YScAl2O6 in R3 | PBEsol | calculated direct band gap: 4.423 eV
rhombohedral AlGaO₃ in R3c | GW (G0W0@PBE) | calculated direct band gap: 6.245 eV; vs experiment: AlGaO3 (alloy, R-3c): band gap 6.45 eV (film, XPS energy-loss onset)
cubic AlP in F4̄3m, on the lattice of AlAs | optB88-vdW | calculated direct band gap: 2.232 eV; vs experiment: unstrained AlP (zincblende, F-43m): smallest direct gap 3.62 eV (298 K)
trigonal Zn₂PCl in P3m1 | HSE06 | calculated direct band gap: 0.428 eV
tetragonal BaAg₂Se₂ in I4/mmm | HSE06@PBE | calculated direct band gap: 1.407 eV
Pb2ZrSnO6 in Pmm2, +1% biaxial strain in the (001) plane | HSE06@PBE | calculated direct band gap: 3.422 eV
InGaN2 in P3m1 | GW (G0W0@PBEsol) | calculated direct band gap: 0.738 eV; vs experiment: In0.5Ga0.5N (alloy, wurtzite, P63mc): band gap 1.75 eV (film, 295 K, optical absorption)
B1 ScN | HSE06 | calculated direct band gap: 2.029 eV; vs experiment: smallest direct gap 2.1 eV (rock-salt)
orthorhombic HInO₂ in Pmn2₁ | GW (G0W0@PBE) | calculated direct band gap: 3.000 eV; vs experiment: optical gap 3.7 eV (at an unstated temperature, by diffuse reflectance, on a powder)
beta-NaS, started as P63/mmc | HSE06@PBE | calculated direct band gap: 2.263 eV
trigonal ScLuO₃ in P3m1 | r2SCAN | calculated direct band gap: 4.406 eV
rhombohedral CaBi₂SnO₆ in R3̄ | HSE06 | calculated direct band gap: 3.887 eV
tetragonal Ca₂PbTiO₆ in I4/m | WC | calculated direct band gap: 1.682 eV
α-GeTe, +0.75% biaxial strain in the (0001) plane | HSE06@PBE | calculated direct band gap: 0.754 eV
Al2InGaO6 in R3 | PBEsol | calculated direct band gap: 3.079 eV
alpha-CsSnI₃, -2% uniaxial strain along [001] | HSE06 | calculated direct band gap: 0.720 eV
monoclinic CdZn₃S₃Se in Cm, -0.8% biaxial strain in the (001) plane | PBE0@PBE | calculated direct band gap: 3.203 eV
cubic CaHF in F4̄3m | HSE06@PBE | calculated direct band gap: 6.566 eV
GeSi3 in R3m, +3% biaxial strain in the (0001) plane, other dimensions held | GW (G0W0@PBE) | calculated direct band gap: 1.018 eV
2H-SnS₂ | GW (G0W0@LDA) | calculated direct band gap: 2.570 eV; vs experiment: smallest direct gap 2.88 eV (CdI2 type, single crystal, forbidden direct transitions, optical absorption)
hexagonal BN in P6₃/mmc | GFN1-xTB (tight binding) | calculated direct band gap: 3.349 eV; vs experiment: BN (hexagonal (layered), P63/mmc): smallest direct gap 6.42 eV (film, 300 K, photocurrent excitation spectroscopy)
orthorhombic AlB₃N₄ in Imm2 | HSE06@PBE | calculated direct band gap: 4.322 eV
SnSSe, 2D slab | HSE06 | calculated direct band gap: 1.786 eV
monoclinic Ca₄SbB₃O₁₀ in Cm | HSE06@PBE | calculated direct band gap: 4.906 eV
tetragonal Cs₂PdI₆ in I4/mmm | GW (G0W0@PBE) | calculated direct band gap: 0.904 eV
monoclinic Ge₂SiN₄ in Pm | HSE06@PBE | calculated direct band gap: 4.394 eV
GeSb2Se4, sheet, -0.8% biaxial strain in its plane | HSE06@PBE | calculated direct band gap: 0.791 eV
Mg2STe in R3m | AM05 | calculated direct band gap: 1.469 eV
Pb2SbVO6 in Amm2, +2.25% biaxial strain in the (100) plane, other dimensions held | r2SCAN | calculated direct band gap: 1.966 eV
tetragonal Ba₂ZrHfO₆ in P4/mmm, started as P4mm | HSE06@PBE | calculated direct band gap: 5.181 eV
CdSb₂SnS₆, 2D slab | optB88-vdW | calculated direct band gap: 1.306 eV
tetragonal PbTi₂SnO₆ in P4/mmm, at 4.5 GPa | B3LYP | calculated direct band gap: 2.642 eV